With DD-RSH-CAM, we obtain for rhombohedral RhAlF6 (R-3) a calculated band gap of 8.04 eV.

With PET-OMat-S (machine-learned potential), we obtain for CsRbPdH2 (R3m) a shear modulus (Hill average) of 4.17 GPa, a Young's modulus (Hill average) of 11.14 GPa, an elastic constant C11 of 16.02 GPa, an elastic constant C12 of 9.50 GPa, an elastic constant C13 of 7.59 GPa and an elastic constant C33 of 21.35 GPa.

Calculations on TaIrSi (F-43m) with DFT-r2SCAN yield a hole mass (harmonic mean over directions) of 0.676 m_e.

Calculations on monoclinic H2CdO2 (+2% (001) biaxial strain) with DFT-HSE06 yield a calculated band gap of 3.42 eV. In experiments on H2CdO2 (P-3m1), the band gap is 4.45 eV (nanostructure, 40 nm, optical absorption).

Calculations on CaAl2Si2-type BaCd2As2 (P-3m1) (at 0.5 GPa) with DFT-r2SCAN yield a change in volume of -0.970 %.

With DFT-r2SCAN, we obtain for rhombohedral RhLa2 (R-3m) (-0.8% (0001) biaxial strain) a volume of 32.2 Å³/atom.

Calculations on L10 FeNi (uniaxial [100] strain of +1.5%) with DFT-HSE06 yield a magnetic moment of 2.06 μB/atom. Experimentally, unstrained Fe0.5Ni0.5 (alloy, Fm-3m) has a saturation moment per atom of 1.56 μB (single crystal, 300 K, disordered, volume magnetization).

With DFT-r2SCAN, we obtain for MnRh2Si (Fm-3m) (remark: without LO-TO splitting) a highest zone-center phonon of 271 cm-1.

Calculations on orthorhombic SnSrSSe (Pmm2) with PET-MAD-S 1.6 (machine-learned potential) yield a lowest optical phonon at the zone centre (negative if imaginary) of -74.67 cm⁻¹.

Calculations on AgGaSSe (R3m) with r2SCAN+D4 yield a formation energy of -0.08 eV/atom.

With DFT-HSE06, we obtain for rhombohedral Sn2Mg3Se5 (R-3m) an electron effective mass of 0.25 m_e.

With DFT-r2SCAN, we obtain for cubic AgAuSrBa (F-43m) a calculated band gap of 0.00 eV.

With mBEEF, we obtain for hexagonal GaPt2Zr (P63/mmc) a density of states within about 0.2 eV of the Fermi level of 0.448 states/eV per atom.

Calculations on Ra2YPO6 (Fm-3m) with DFT-r2SCAN yield a lowest optical phonon at the zone centre (negative if imaginary) of 112.6 cm⁻¹, a mean electronic relative permittivity of 4.224, a long-wavelength refractive index (mean over directions) of 2.055 and a birefringence (extraordinary less ordinary index) of 0.000.

Calculations on tetragonal CuW4 (I4/m) with EAM (force field) yield a volume of 15.5 Å³/atom.

Calculations on cubic ZrZn2O4 (Fd-3m) with RS-DDH yield a calculated smallest direct gap of 5.184 eV.

Calculations on VSbO5 (P4/nmm) with HSE06+D3 (remark: doubtful: two programs disagree under rVV10) yield a lattice constant c of 4.263 Å.

Calculations on TiCoRhCu (F-43m) with MACE-MPA-0 (machine-learned potential) yield a bulk modulus of 188 GPa.

With SevenNet-0 (machine-learned potential), we obtain for rhombohedral ordered Ga1.5Al0.5NSb (R3m) (remark: doubtful: it relaxed to a cell whose proportions differ from the given one's by over 8%; without LO-TO splitting) a highest zone-center phonon of 549 cm-1.

With DFT-HSE06, we obtain for monoclinic TiSi (P21/m) a density of states within about 0.4 eV of the Fermi level of 0.321 states/eV per atom.

With revTPSS, we obtain for rhombohedral SbScF6 (R-3) (remark: doubtful: it includes the strain energy of another functional's geometry) a formation energy of -3.06 eV/atom.

With DFT-HSE06, we obtain for PtAg3 (P4/mmm) a density of states within about 0.2 eV of the Fermi level of 0.290 states/eV per atom and a mean Fermi velocity of 10.79 10⁵ m/s.

With HSE06+D3(BJ), we obtain for SnMoS4 (R3m) a volume of 18.8 Å³/atom.

With DFT-r2SCAN, we obtain for hexagonal Cu4V3 (P6/mmm) a volume of 12.6 Å³/atom.

With DFT-PBEsol, we obtain for tetragonal PbZnTi2 (P4/mmm) a formation energy of -0.12 eV/atom.

With HISS, we obtain for rock-salt CdO a calculated band gap of 1.87 eV. Experiment gives CdO (Fm-3m) a band gap of 0.8 eV.

Calculations on cubic AuCu4Sc (F-43m) with DFT-r2SCAN yield a lowest optical phonon at the zone centre (negative if imaginary) of 98.41 cm⁻¹.

Calculations on TiTa2Mn3 (P4/mmm) with DFT-HSE06 yield a density of states within about 0.2 eV of the Fermi level of 0.268 states/eV per atom and a largest spin moment on one atom of 0.001 μB.

With mBJ, we obtain for rhombohedral ordered Mg0.5Cd0.5O (R3m) an electron effective mass of 0.40 m_e.

Calculations on CdCN2 (R-3m) (+1% biaxial strain in the (0001) plane) with evGW0@r2SCAN yield a calculated band gap of 3.99 eV.

With mBJ, we obtain for tetragonal CuAg2RbS2 (I4/mmm) an electron effective mass of 0.33 m_e.

With DFT-HSE06, we obtain for hexagonal Ga2CuAuO4 (P-6m2) a calculated smallest direct gap of 2.946 eV.